DFT results

Measurements on WSe2 (P63/mmc) find a volume of 20.15 Å³/atom (diffraction). According to PBE+D3(BJ), 2H-WSe₂ has a cell volume per atom of 19.8 Å3/atom.
According to DFT (r2SCAN), ordered Cd₀.₅Zn₀.₅S₀.₅Se₀.₅ (P3m1) ([0001] axis strained uniaxially by -0.8%) has a cell volume per atom of 23.8 Å3/atom.
Experiment gives unstrained Ag2SO4 (Fddd) a volume of 13.40 Å³/atom (diffraction). According to DFT (r2SCAN), orthorhombic Ag₂SO₄ (Fddd) (under biaxial strain of -3% in the (100) plane) has a cell volume per atom of 13.5 Å3/atom.
According to PET-OMAD-S (machine-learned potential), BiInS₂ (P3m1) has a cell volume per atom of 37.2 Å3/atom.
At the DFT (PBE) level, CuPt-ordered In₀.₅Ga₀.₅As (R3m) shows a cell volume per atom of 26.7 Å3/atom.
According to rev-vdW-DF2, SnPbS2 (P4mm) has a cell volume per atom of 25.4 Å3/atom.
At the GFN1-xTB (tight binding) level, Mo₃NbSe₈ (Pmm2) (under biaxial strain of -0.75% in the (001) plane) (remark: doubtful: it relaxed to a cell whose proportions differ from the given one's by over 8%) shows a cell volume per atom of 19.0 Å3/atom.
At the PBE+U level, VAg₅F₈ (C2) shows a cell volume per atom of 16.5 Å3/atom.